{"compound": "In2GaAl2O6N", "space_group": "P63mc", "system": "temperature: 300", "method": "Boltzmann equation in r2SCAN", "Tr(κL)/3 (r2SCAN, T = 300 K) [W/mK]": 26.7, "lowest directional κL at 300 K (r2SCAN, phonon BTE) [W/mK]": 18.45, "anisotropy factor κ_lat(max)/κ_lat(min) at T = 300 K from the BTE with the r2SCAN meta-GGA": 1.67, "average phonon broadening relative to mode frequency at 300 K from the BTE with the r2SCAN functional [%]": 0.90, "Wigner coherence term as a fraction of the total lattice thermal conductivity at 300 K (r2SCAN, Boltzmann transport) [%]": 1.08}
{"compound": "tungsten disilicide", "space_group": "No. 70", "method": "Boltzmann transport in two models of scattering (r2SCAN's bands fitted to HSE06's, with spin-orbit coupling)", "dual-sign Seebeck coefficient at 600 K [μV/K]": 67}
{"compound": "Cu5NiGa2S8", "space_group": "Imm2", "method": "r2SCAN, from the optical spectrum", "plasma frequency ωp of the free electrons [eV]": 1.84}
{"compound": "MoNb4Si2P", "space_group": "No. 140", "method": "r2SCAN meta-GGA", "net magnetization [μB per atom]": 0.0}
{"compound": "Co2NiCaO6", "space_group": "No. 62", "method": "r2SCAN meta-GGA", "mean atomic volume [Å³/atom]": 10}
{"compound": "Ge2Si", "space_group": "No. 96", "method": "HSEsol", "mean atomic volume [Å³/atom]": 19}
{"compound": "V2SiO4", "space_group": "No. 51", "method": "r2SCAN+U", "ρ_calc [g/cm3]": 4.54, "decomposition energy (negative if stable) [meV/atom]": 17}
{"compound": "scandium aluminate", "space_group": "No. 186", "method": "r2SCAN meta-GGA", "B0 [GPa]": 213, "observed": "ScAlO3 (Pnma): bulk modulus = 218 GPa (isothermal equation of state from diffraction to 5.2 GPa)"}
{"compound": "Pa2PbC", "space_group": "P63/mmc", "method": "r2SCAN meta-GGA", "B0 [GPa]": 96}
{"compound": "FePd2", "space_group": "I4/mmm", "method": "phonons alone in PBEsol, with the spins held in order, at 300 K", "phonon-limited electrical resistivity at 300 K [μΩ-cm]": 2.32, "phonon-limited electron mean free path at 300 K [nm]": 75.5}
{"compound": "Nb2TiZrO6N2", "space_group": "No. 2", "method": "DD-RSH-CAM with spin-orbit coupling", "calculated energy by which the lowest direct gap exceeds the band gap with the DD-RSH-CAM functional [eV]": 0.01}
{"compound": "MgHf(BO3)2", "space_group": "R-3", "system": "temperature: 300", "method": "Boltzmann equation in r2SCAN", "Tr(κL)/3 (r2SCAN, T = 300 K) [W/mK]": 9.5, "lowest directional κL at 300 K (r2SCAN, phonon BTE) [W/mK]": 7.96, "anisotropy factor κ_lat(max)/κ_lat(min) at T = 300 K from the BTE with the r2SCAN meta-GGA": 1.30, "average phonon broadening relative to mode frequency at 300 K from the BTE with the r2SCAN functional [%]": 1.18, "Wigner coherence term as a fraction of the total lattice thermal conductivity at 300 K (r2SCAN, Boltzmann transport) [%]": 2.77}
{"compound": "Al3Na", "space_group": "No. 166", "method": "r2SCAN meta-GGA", "mean atomic volume [Å³/atom]": 20}
{"compound": "Ag3FeMn2", "space_group": "No. 129", "method": "DFT (PBEsol)", "intrinsic (phonon-limited) resistivity along the easy transport direction at 300 K [μΩ-cm]": 37.46, "magnitude of the mean phonon-limited current spin polarization [%]": 0.00, "largest phonon-limited transport spin polarisation along any direction [%]": 0.00}
{"compound": "Zn6Au5Tb3", "space_group": "No. 71", "method": "r2SCAN meta-GGA", "intrinsic (phonon-limited) resistivity along the easy transport direction at 300 K [μΩ-cm]": 22.02}
{"compound": "C15b Ni4MgCa", "method": "r2SCAN meta-GGA", "width of the photon-energy range with indefinite permittivity [eV]": 0.00, "CIELAB chroma": 10, "L* colour parameter": 83, "CIE a*": -2, "CIE b*": 10, "minimum plasma energy over polarizations [eV]": 3.36}